DFT results

Formula & Symmetry & Functional & Calculated bandgap energy [eV] & measured \\
\hline
Ca$_{2}$CrSbO$_{6}$ & P2$_{1}$/m & r2SCAN+U & 2.12 & - \\
C16H12Ca3N2O16 & P-1 & r2SCAN+rVV10 & 3.26 & - \\
C$_{8}$H$_{7}$BrO$_{2}$Ru & P-1 & HSE06 hybrid DFT & 3.74 & - \\
La$_{2}$Cr$_{3}$Si$_{4}$ & P2$_{1}$/c & r2SCAN meta-GGA & 0.00 & - \\
RbGdP$_{2}$S$_{6}$ & P-1 & HSE06 hybrid DFT & 3.39 & - \\
Hf$_{8}$Al & I4/mmm & r2SCAN meta-GGA & 0.00 & - \\
PbMn$_{3}$(CO$_{3}$)$_{4}$ & R32 & r2SCAN+U & 3.99 & - \\
Gd2GeBr2 & P-3m1 & HSE06 hybrid DFT & 0.48 & - \\
Sr$_{2}$ZnBiSb & P2$_{1}$/m & HSE06 hybrid DFT & 0.00 & - \\
Li$_{6}$FeN$_{4}$ & P4$_{2}$/nmc & HSE06 hybrid DFT & 1.72 & - \\
Rb3Sr2PaO6 & C2/m & HSE06 hybrid DFT & 5.00 & - \\
SnAt2 & P63mc & HSE06 hybrid DFT & 1.51 & - \\
Cu$_{6}$TaNbS$_{8}$ & P-4m2 & HSE06 hybrid DFT & 2.68 & - \\
CsKReS$_{4}$ & P2$_{1}$/m & HSE06 hybrid DFT & 0.59 & - \\
C$_{12}$H$_{8}$MnN$_{4}$S$_{2}$ & C2/c & r2SCAN+rVV10 & 1.53 & - \\
MgHg(SeO$_{4}$)$_{2}$ & C2/m & HSE06 hybrid DFT & 3.76 & - \\
BiInSeS$_{2}$ & P2$_{1}$/m & r2SCAN+rVV10 & 1.43 & - \\
Ba$_{3}$Ta$_{2}$Se$_{9}$ & P2$_{1}$/c & HSE06 hybrid DFT & 1.92 & band gap 1.6 eV (monoclinic Ba3TM2Se9 type, powder, 298 K, UV-vis diffuse reflectance) \\
TiIn2 & Cmmm & r2SCAN meta-GGA & 0.00 & - \\
Ag$_{2}$Zn$_{5}$Ga & I4mm & r2SCAN meta-GGA & 0.00 & - \\
C$_{8}$H$_{9}$IO$_{2}$ & Cmc2$_{1}$ & r2SCAN+rVV10 & 3.73 & - \\
La$_{2}$UPuN$_{4}$ & P2/m & HSE06 hybrid DFT & 0.00 & - \\
ZnTaO$_{3}$F & P-1 & GW (G0W0@r2SCAN) & 6.80 & - \\
Y$_{7}$Fe$_{2}$Te$_{2}$ & Imm2 & r2SCAN meta-GGA & 0.00 & - \\